First-principles data

AgIn2 (space group I4/mmm, #139), at 1.5 GPa by LDA -> volume per atom 20.6 Å³ per atom [observed: AgIn2 (I4/mcm) at ambient pressure: volume = 22.17 Å³/atom (diffraction)]
alpha-GaN, +2.4% uniaxial strain along [1-100] by PBEsol -> volume per atom 11.5 Å³ per atom [observed: unstrained GaN (P63mc): volume = 11.52 Å³/atom (diffraction)]